Calculated properties

Calculations on TiO2-II (Pbcn, orthorhombic) with Buckingham (force field) yield a volume per atom of 10.0 Å³/atom. Measurements on TiO2 (P42/mnm) find a volume of 10.39 Å³/atom (diffraction).
With PBE, we obtain for Hf3VCN3 (Amm2) a magnetization M of 0.12 μ_B/atom.
With PBE, we obtain for Li1 Mg2 Zn1 (Fm-3m, cubic) a density of states within about 0.2 eV of the Fermi energy of 0.258 states/eV per atom, an average vF of 10.92 10⁵ m/s, a G_VRH of 31.26 GPa, an isotropic Young's modulus in the Voigt–Reuss–Hill (VRH) scheme of 74.77 GPa, an elastic stiffness constant C11 of 62.19 GPa and an elastic stiffness constant C12 of 30.35 GPa.
Calculations on Ca3 Se1 Si1 (Imma, orthorhombic) with PBEsol yield a ΘD (elastic) of 244.6 K.
With PBE+D3(BJ), we obtain for Nb1 S2 Se2 Ta1 (P3m1, trigonal) a density of states within about 0.2 eV of the Fermi energy of 0.830 states/eV per atom.
With LDA, we obtain for Co4 Ni1 Si10 (R-3m, rhombohedral) (-4.5% biaxial strain parallel to (10-10)) a theoretical electronic band gap of 0.00 eV.
Calculations on a 2D sheet of Cl1 O1 V1 (biaxial in-plane strain ε = -2.4%) with SevenNet-l3i5 (machine-learned potential) yield a strain energy of 9.923 meV/atom and an average in-plane stress (tensile positive) of -3.167 N/m.
Calculations on rock-salt AgBr with r2SCAN yield a volume per atom of 24.2 Å³/atom. Experiment gives it a volume of 24.04 Å³/atom (diffraction).